Computed values

Calculations on a neutral O vacancy defect (next to 1 Ag, 1 Pd and 2 Sc) in monoclinic Sc3PdAg3O8 (C2/m, monoclinic) (30-atom supercell) with PBE0 yield a computed widest gap near the Fermi level of 2.691 eV and a computed gap between filled and empty levels of 2.691 eV.

With SCAN, we obtain for chalcopyrite MgSiAs2 (I-42d) a computed widest gap near the Fermi level of 1.493 eV and a computed gap between filled and empty levels of 1.493 eV. Experiment gives it a band gap of 1.83 eV.

With HSE06, we obtain for neutral As on the Ga site (site 3 of 4) in rhombohedral Ga4Al3P4As3 (R3m, rhombohedral) (42-atom supercell) a computed widest gap near the Fermi level of 0.726 eV and a computed gap between filled and empty levels of 0.726 eV.

With DD-r2SCANH, we obtain for substitutional Mn on the Cu site (site 1 of 2) in monoclinic FrRbCu2Te2 (Cm, monoclinic) (1 of 12 replaced) (remark: doubtful) a computed widest gap near the Fermi level of 0.929 eV.

Calculations on substitutional Al on the Ga site in monoclinic gallium niobate (C2/m, monoclinic) (1 of 6 replaced) with r2SCAN0 (remark: doubtful: the cell isn't fully relaxed) yield a computed widest gap near the Fermi level of 6.336 eV and a computed gap between filled and empty levels of 6.336 eV.

With mBJ, we obtain for delafossite ScCuO2 (R-3m, rhombohedral) a computed widest gap near the Fermi level of 2.366 eV and a computed gap between filled and empty levels of 2.366 eV. In the lab, it shows an optical gap of 3.88 eV (3-layer polytype, powder, UV-vis absorption spectra).

Calculations on substitutional Ti on the Mg site (site 2 of 2) in beta-magnesium molybdate (C2/m, monoclinic) (1 of 4 replaced) with optB88-vdW yield a computed widest gap near the Fermi level of 2.880 eV and a computed gap between filled and empty levels of 0.000 eV. When undoped MgMoO4 (C2/m) is measured, the band gap is 4.97 eV (single crystal, optical absorption edge).

With DD-RSH-CAM, we obtain for a neutral Ag vacancy defect (site 2 of 2) in tetragonal Ag2GaAlO4 (I-4, tetragonal) (32-atom supercell) (remark: doubtful: the run may have ended in a false, metastable or unconverged electronic or spin state) a computed widest gap near the Fermi level of 2.289 eV, a computed gap between filled and empty levels of 0.000 eV and a largest spin moment on one atom of 0.272 μB.

Calculations on a neutral Tl interstitial in monoclinic Tl3SCl (C2/m, monoclinic) (30-atom supercell) with HSE06 yield a computed widest gap near the Fermi level of 0.551 eV and a computed gap between filled and empty levels of 0.000 eV.

Calculations on substitutional Ta on the Ti site in trigonal TiMoSTe3 (P3m1, trigonal) (1 of 4 replaced) with r2SCAN50 (remark: doubtful) yield a computed widest gap near the Fermi level of 0.279 eV, a computed gap between filled and empty levels of 0.000 eV, a net spin moment of the cell of 0.500 μB and a largest spin moment on one atom of 1.705 μB.

Calculations on trigonal BaFeTeO6 (P312, trigonal) with r2SCANh (remark: doubtful) yield a computed widest gap near the Fermi level of 2.160 eV.

With mBJ, we obtain for Rb2NaLiTe2 (P-4m2) a computed widest gap near the Fermi level of 3.641 eV and a computed gap between filled and empty levels of 3.641 eV.

With r2SCAN+D3(BJ)-ATM, we obtain for substitutional Pd on the Cu site in a sheet of Cu2SnCl6 (1 of 8 replaced) a computed widest gap near the Fermi level of 0.966 eV and a computed gap between filled and empty levels of 0.000 eV.

Calculations on orthorhombic InAl3As3Sb (Amm2, orthorhombic) with r2SCAN yield a computed widest gap near the Fermi level of 0.970 eV and a computed gap between filled and empty levels of 0.970 eV.

Calculations on a neutral Sr vacancy (next to 4 Br and 2 Sb) in Sr4SbBr5 (C2/m) (30-atom cell) with r2SCAN0 yield a computed widest gap near the Fermi level of 2.211 eV and a computed gap between filled and empty levels of 2.211 eV.

Calculations on substitutional N on the O site (next to 1 Bi) in orthorhombic KBa2BiO5 (Immm, orthorhombic) (1 of 20 replaced) with r2SCAN yield a computed widest gap near the Fermi level of 1.480 eV and a computed gap between filled and empty levels of 1.480 eV.

Calculations on a neutral Se vacancy defect in orthorhombic SrLaAgSeTe2 (Cmcm, orthorhombic) (36-atom supercell) with DSH yield a computed widest gap near the Fermi level of 1.421 eV and a computed gap between filled and empty levels of 1.421 eV.

With r2SCAN, we obtain for substitutional Se on the Te site in orthorhombic Rb2ZnTe2 (Ibam, orthorhombic) (1 of 12 replaced) a computed widest gap near the Fermi level of 2.570 eV and a computed gap between filled and empty levels of 2.570 eV.

Calculations on substitutional Cl on the S site (site 3 of 3) in orthorhombic W2S3Se (Imm2, orthorhombic) (1 of 12 replaced) with HSE06+D3(BJ) yield a computed widest gap near the Fermi level of 0.739 eV and a computed gap between filled and empty levels of 0.000 eV.

With HSE06, we obtain for Pb substituting for In (4-fold site) in InBr2 (Pnna) (1 in 16) a computed widest gap near the Fermi level of 2.433 eV and a computed gap between filled and empty levels of 0.000 eV.

Calculations on tetragonal Rb5CoTeO2 (P4/mmm, tetragonal) with DSH (remark: doubtful) yield a computed widest gap near the Fermi level of 1.568 eV.

With DD-r2SCANH, we obtain for tetragonal MgHgSn2P4 (I-4, tetragonal) a computed widest gap near the Fermi level of 1.350 eV and a computed gap between filled and empty levels of 1.350 eV.

With r2SCAN, we obtain for Ga substituting for Zn (site 2 of 4) in Cd3HgZn4Te8 (R3m) (1 in 12) (remark: doubtful: the moment doesn't fit the electron count, so bands are partly filled on this k-mesh) a computed widest gap near the Fermi level of 0.386 eV and a computed gap between filled and empty levels of 0.000 eV.

Calculations on trigonal Ge3Bi10Se2Te21 (P3, trigonal) (closely spaced dopants) with r2SCAN+rVV10 yield a computed widest gap near the Fermi level of 0.398 eV and a computed gap between filled and empty levels of 0.398 eV.